GGA-PBEsol run on monoclinic magnesium cadmium mercury selenide MgCd2HgSe4(010) slab [Cm], 4.3 Å film finished: ionization potential = 5.80 eV
r²SCAN run on trigonal H2NiO2 [P-3m1], 2D sheet, 1 layer finished: ionization potential = 2.81 eV
r2SCAN+rVV10 run on monoclinic ordered In0.5Ga0.5Se [Cm], 2D sheet, 1 layer (remark: doubtful) finished: ionization potential = 5.52 eV
LDA run on tetragonal ordered InAs0.4Sb0.6(100) slab [I-4m2], 9.2 Å film finished: ionization potential = 4.76 eV
GGA-PBE run on rhombohedral cadmium manganese selenide CdMnSe2(11-20) slab [R3m], 4.3 Å film finished: ionization potential = 4.87 eV
HSE06@PBE run on hexagonal GeC (germanium carbide) [P-6m2], 2D sheet, 3 layers finished: ionization potential = 5.34 eV
PBE+D3 run on orthorhombic Mg2SnO4 (magnesium orthostannate) [Pbam], (100) surface plane, 7.8 Å film finished: ionization potential = 6.53 eV
GGA-PBEsol run on monoclinic ordered Ga0.75Al0.25N(010) slab [Cm], 4.7 Å film finished: ionization potential = 5.59 eV
HSE06@PBE run on monoclinic ordered InSe0.5S0.5 [Cm], 2D sheet, 1 layer (remark: doubtful) finished: ionization potential = 6.60 eV
MS2 run on wurtzite cadmium selenide(10-10) slab [P6_3mc], 15.2 Å film finished: ionization potential = 5.84 eV [expt.: CdSe (P63mc): ionisation energy 6.6 eV (photoemission threshold)]
PBE+D3 run on tetragonal Rb4HCl3(110) slab [P4/mmm], 16.2 Å film finished: ionization potential = 3.90 eV
optB86b-vdW run on rhombohedral BiSbTe3 [R3m], 2D sheet, 1 layer finished: ionization potential = 5.21 eV
GGA-PBE run on orthorhombic yttrium scandium indium nitride YScInN3(010) slab [Imm2], 7.1 Å film finished: ionization potential = 3.89 eV
PBE+D3(BJ) run on In6Te2Se3S [Cm], sheet, 1 layer finished: ionization potential = 5.81 eV
GGA-PBEsol run on YTaO4 [P21], (001) surface, 15.9 Å film finished: ionization potential = 3.60 eV
GGA-PBE run on trigonal CuGaS2 (copper gallium disulfide) [P3m1], (11-20) surface plane, 3.8 Å film finished: ionization potential = 5.46 eV
HSE06@PBE run on γ-indium monoselenide, 2D sheet, 2 layers finished: ionization potential = 6.00 eV
RPBE run on trigonal magnesium cadmium oxide MgCd2O3(11-20) slab [P3m1], 6.9 Å film finished: ionization potential = 5.52 eV
HSE run on trigonal Ge2Sc2Se5 [P-3m1], 2D sheet, 1 layer finished: ionization potential = 6.09 eV
HSE run on hexagonal indium aluminum oxide InAlO3(10-10) slab [P6_3/mmc], 11.3 Å film finished: ionization potential = 6.60 eV
revPBE+D3(BJ) run on monoclinic GeP (germanium phosphide) [C2/m], 2D sheet, 1 layer (remark: doubtful: the result may owe much to the strain of another method's geometry) finished: ionization potential = 5.56 eV
PBE0@PBE run on MgCdSe2 [I-42d], (110) surface, 6.4 Å film finished: ionization potential = 6.86 eV
HSE06@PBE run on KYS2 [R-3m], (11-20) surface, 8.1 Å film finished: ionization potential = 5.38 eV
GGA-PBE run on GaAl2P3 [I-4m2], (100) surface, 3.9 Å film finished: ionization potential = 5.92 eV